{"formula": "Ta2NbC3", "sg": "P-3m1", "xc": "revPBE", "remark": "doubtful: it includes the strain energy of another functional's geometry", "E_f [eV/atom]": -0.7}
{"formula": "Rh", "sg": "Fm-3m", "xc": "MACE-MPA-0 (machine-learned potential)", "volume per atom [Å3/atom]": 14, "observed": "volume = 13.75 Å³/atom (diffraction)"}
{"formula": "PtSeTe", "sg": "P-3m1", "case": "(10-10) surface, 17.0 Å film", "xc": "PBEsol", "average distance from each atom to its closest neighbor [Å]": 2.575, "film thickness measured between the outermost atomic centers [Å]": 15.75, "minimum interatomic distance [Å]": 2.479}
{"formula": "GeSiO4", "sg": "P21", "case": "(001) surface, 7.0 Å film", "xc": "PBEsol", "surface energy per unit area [J/m2]": 1.6}
{"formula": "europium(II) sulfide (EuS)", "sg": "No. 225", "case": "(001)-oriented surface, film 11.4 angstroms in thickness", "xc": "PBEsol", "remark": "doubtful", "N(E) within ~0.2 eV of EF [states/eV per atom]": 0.869, "spin polarization near EF [%]": 81.98}
{"formula": "magnesium zinc oxide MgZn2O3", "sg": "No. 25", "case": "neutral V_O (site 2 of 4), pure-element reservoirs, 24-atom supercell", "xc": "MACE-MPA-0 (machine-learned potential)", "formation enthalpy [eV]": 4.7}
{"formula": "zinc-blende AlP", "sg": "F-43m", "xc": "HSEsol", "theoretical bandgap [eV]": 2.2, "observed": "band gap = 2.45 eV (300 K)"}
{"formula": "ordered HfSnTe1.5S0.5Se2", "case": "sheet", "xc": "PET-OMat-S (machine-learned potential)", "E_f [eV/atom]": -0.7}
{"formula": "zirconium dioxide (ZrO2)", "sg": "No. 137", "case": "(100)-oriented surface, film 3.6 angstroms in thickness", "xc": "HSE06@PBE", "VBM depth below vacuum [eV]": 7.3}
{"formula": "MnP-type nickel monosilicide", "case": "(001)-oriented surface, film 11.2 angstroms in thickness", "xc": "PBE", "surface energy per unit area [J/m2]": 1.9}
{"formula": "ordered Sn0.375Ge0.625S0.5Se0.5", "sg": "No. 6", "case": "sheet, 2-layer stack", "xc": "LDA", "hole effective mass mh* harmonically averaged over directions [m0]": 0.456}
{"formula": "galena (PbS)", "sg": "Fm-3m", "case": "(110) surface, 8.3 Å film", "xc": "HSE06@PBE", "theoretical minimum direct band gap [eV]": 1.953, "observed": "bulk PbS (rocksalt, Fm-3m): smallest direct gap = 0.41 eV (300 K, direct)"}
{"formula": "SnS2", "sg": "Fd-3m", "case": "(001) surface, 10.6 Å film", "xc": "PBE", "surface energy per unit area [J/m2]": 0.3}
{"formula": "zinc-blende GaSb", "sg": "F-43m", "case": "(110) surface, 6.5 Å film", "xc": "PBE", "workfunction [eV]": 4.5, "observed": "work function = 4.76 eV (single crystal, (110) face, p-type)"}
{"formula": "magnesium iron fluoride MgFeF4", "sg": "No. 65", "case": "(010)-oriented surface, film 10.3 angstroms in thickness", "xc": "PBEsol", "workfunction [eV]": 4.5}
{"formula": "Ni-Cu compound Ni2Cu3", "sg": "No. 12", "case": "(001)-oriented surface, film 12.0 angstroms in thickness", "xc": "PBEsol", "remark": "doubtful", "N(E) within ~0.2 eV of EF [states/eV per atom]": 0.937}
{"formula": "Bi2Br5Cl", "case": "sheet", "xc": "HSE06@PBE", "theoretical bandgap [eV]": 3.8}
{"formula": "ZrSi", "case": "(010) film, about 10 Å thick, with Pd for the outermost Zr", "xc": "PBE", "workfunction [eV]": 5.0}
{"formula": "ordered Zr0.5Ti0.5SiO4", "sg": "No. 1", "xc": "PW91", "remark": "doubtful: it includes the strain energy of another functional's geometry", "alloy formation enthalpy from the C2 parent compounds TiSiO4 and ZrSiO4 [meV per atom]": 2.159}
{"formula": "In3PAsSb", "sg": "No. 8", "xc": "PET-MAD-S 1.6 (machine-learned potential)", "volume per atom [Å3/atom]": 29}
{"formula": "TaVH", "sg": "Cm", "case": "(010) surface, 6.4 Å film", "xc": "PBE", "remark": "doubtful: it includes the strain energy of another functional's geometry", "surface energy per unit area [J/m2]": 2.7}
{"formula": "PtPdSn8", "sg": "C222", "case": "(100) surface, 13.1 Å film", "xc": "PBE", "average distance from each atom to its closest neighbor [Å]": 2.747, "film thickness measured between the outermost atomic centers [Å]": 12.51, "minimum interatomic distance [Å]": 2.675}
{"formula": "ordered Mg0.5Zn0.5Al2S4", "sg": "No. 216", "xc": "PBEsol", "remark": "doubtful", "hole effective mass mh* harmonically averaged over directions [m0]": 0.694}
{"formula": "La-In compound LaIn3", "sg": "No. 221", "case": "Sb_In, doped with 16.7% antimony", "xc": "PBE", "N(E) within ~0.4 eV of EF [states/eV per atom]": 0.572}